Computed values

Within DFT-HSE06, orthorhombic Cs2Ba3(P2O7)2 [P2_12_12_1] is found to have an average volume per atom of 18.0 A^3/atom. Measurements on Cs2Ba3(P2O7)2 (P212121) find a volume of 17.60 Å³/atom (296 K, diffraction).